Simulation summary

| Crystal | Symmetry | Functional | Result | measured |
|---|---|---|---|---|
| Co2AgS4 | Fd-3m, no. 227 | SevenNet-0 (machine-learned potential) | formation energy -0.3 eV/atom | - |
| C8H12N4 | P-1, no. 2 | rVV10 | volume 9 Å³/atom | volume = 9.86 Å³/atom (183 K, diffraction) |